Simulation summary

formula & space group & case & method & remark & result & lab value \\
\hline
cubic double perovskite MoNiO$_{6}$Sr$_{2}$ & - & - & r²SCAN+U & - & density 5.78 g/cc; energy relative to the most stable decomposition products -15 meV per atom & - \\
MnTe & P4/nmm & - & r²SCAN+rVV10 & - & volume per atom 28.8 Å3/atom & MnTe (P63/mmc): volume = 25.25 Å³/atom (diffraction) \\
ordered W$_{0.5}$Mo$_{0.5}$SeS & P$\bar{6}$m2 & - & r²SCAN+rVV10 & - & volume per atom 19.3 Å3/atom & - \\
PTaTi & P$\bar{6}$2m & - & DFT (r2SCAN) & - & total magnetic moment per atom 0.00 μ_B/atom & - \\
Cs3RbTe6 & Pm & - & DFT (r2SCAN) & - & theoretical VBM–CBM gap 0.95 eV & - \\
Cd$_{2}$Te$_{3}$Tl$_{2}$ & Cmc2$_{1}$ & - & DFT (r2SCAN) & - & ΔE$_{f}$ -0.41 eV/atom & - \\
AsCeSe & P4/nmm & - & DFT (r2SCAN) & - & volume per atom 24.1 Å3/atom & AsCeSe (Pnma): volume = 24.82 Å³/atom (295 K, diffraction) \\
NTi$_{3}$ & Imma & - & DFT (r2SCAN) & - & volume per atom 13.9 Å3/atom & - \\
As$_{2}$K$_{3}$V & Ibam & - & DFT (r2SCAN) & - & maximum local moment m$_{max}$ 1.89 Bohr magnetons; saturation magnetisation μ_0M_s 0.12 T; absolute DOS spin polarization at E$_{F}$ 100 %; ferromagnetic stabilization energy relative to the lowest competing magnetic order 6.4 meV per magnetic atom & - \\
CuNbW2S6 & Amm2 & - & DFT-PBE & - & total magnetic moment per atom 0.00 μ_B/atom & - \\
Tl3VBr5 & P63/mcm & - & r²SCAN+U & - & density 6.38 g/cc; energy relative to the most stable decomposition products 45 meV per atom & - \\
Cr$_{2}$N & Pnnm & no spin & DFT-PBE & - & volume per atom 9.6 Å3/atom & Cr2N (P-31m): volume = 9.97 Å³/atom (diffraction) \\
SrSiO3 & P-1 & - & hybrid DFT (HSE06) & - & theoretical VBM–CBM gap 6.19 eV & - \\
MnZrS2 & P63/mmc & - & DFT (r2SCAN) & - & volume per atom 17.4 Å3/atom & - \\
As$_{3}$GeNi$_{4}$ & P6$_{3}$/mmc & - & DFT (r2SCAN) & - & total magnetic moment per atom 0.00 μ_B/atom & - \\
CaFeLaO$_{4}$ & I4mm & - & DFT (r2SCAN) & - & volume per atom 13.0 Å3/atom & - \\
LiTl2AgTe2 & P-4m2 & - & PBEsol, harmonic & - & PBEsol frequency of the lowest zone-center optical mode (imaginary given as negative) 30 cm⁻¹; GGA-PBEsol frequency of the top Gamma-point phonon excluding the LO shift 277 cm⁻¹; minimum phonon wavenumber over wave vectors that double the unit cell (DFT-PBEsol, negative when imaginary) -6 cm⁻¹; PBEsol highest phonon frequency ω$_{max}$ 283 cm⁻¹ & - \\
Ce$_{4}$La$_{3}$Th$_{4}$ & I4/mmm & - & DFT (r2SCAN) & - & density 9.29 g/cc; energy of cohesion 4.65 eV/atom; density of states at the Fermi level 1.568 per eV per atom & - \\
Li$_{2}$MnN$_{3}$ & Cmc2$_{1}$ & - & DFT (r2SCAN) & - & theoretical E$_{g}$ (direct) 0.51 eV & - \\
NiSiS & Pca21 & - & DFT (r2SCAN) & - & volume per atom 13.9 Å3/atom & - \\
AcO$_{3}$V & Pm$\bar{3}$m & - & r²SCAN+U & the magnetic order is undecided & total magnetic moment per atom 0.00 μ_B/atom & - \\
CGd$_{2}$Se & P6$_{3}$mc & - & DFT-PBE & - & ΔE$_{f}$ -1.07 eV/atom & - \\
CsNbMoO6 & Ima2 & - & an optimally tuned hybrid (PBE-based, with a spin-orbit correction) & - & theoretical band gap indirectness (E$_{dir}$ − E$_{g}$) from the optimally tuned hybrid 0.04 eV & - \\
Al$_{2}$Mn$_{3}$O$_{8}$ & P$\bar{1}$ & - & DFT (r2SCAN) & - & density 4.65 g/cc; energy of cohesion 5.53 eV/atom & - \\